Simulation summary

With MACE-MPA-0 (machine-learned potential), we obtain for Pb2SSe (space group R-3m) a volume of 28.7 Å³/atom.
With GGA-PBEsol, we obtain for orthorhombic PdAuBi$_8$ (space group C222, orthorhombic) (ε_[010] = -2.25%, uniaxial) a volume of 28.0 Å³/atom.
In experiments on WSi2 (I4/mmm), the volume is 13.48 Å³/atom (diffraction). With GGA-PBE, we obtain for hexagonal WSi$_2$ a volume of 13.6 Å³/atom.
Measurements on Bi (R-3m) find a volume of 35.38 Å³/atom (diffraction). With GGA-PBE, we obtain for monoclinic Bi (space group C2/m, monoclinic) a volume of 34.1 Å³/atom.
Calculations on tetragonal AlGaP$_2$ (space group P-4m2, tetragonal) with PBEsol+D3 yield a volume of 20.3 Å³/atom.
Calculations on NaLi2CuS2 (space group P-6m2) with PET-OMat-S (machine-learned potential) yield a volume of 15.7 Å³/atom.
With GGA-PBEsol, we obtain for tetragonal TbTe$_2$ (space group P4/nmm, tetragonal) ((001) plane strained biaxially by +1.5%) a volume of 28.8 Å³/atom.
Calculations on rhombohedral Li$_3$Ni$_4$ZnO$_8$ (space group R-3m, rhombohedral) with PBE+U yield a volume of 8.9 Å³/atom.
With GGA-PBE, we obtain for Pb6S5Se (space group P-3m1) (+1.5% biaxial strain in the (0001) plane) a volume of 28.0 Å³/atom.
With PET-OMat-S (machine-learned potential), we obtain for orthorhombic Al$_4$PSb$_3$ (space group Pmm2, orthorhombic) ((001) plane strained biaxially by -1%) a volume of 27.3 Å³/atom.
With PW91, we obtain for monoclinic TiIrPd$_2$Si$_4$ (space group Pm, monoclinic) a volume of 14.8 Å³/atom.
In experiments on SiO2 (P3221), the volume is 12.56 Å³/atom (diffraction). Calculations on seifertite (SiO$_2$) with GGA-PBEsol yield a volume of 7.7 Å³/atom.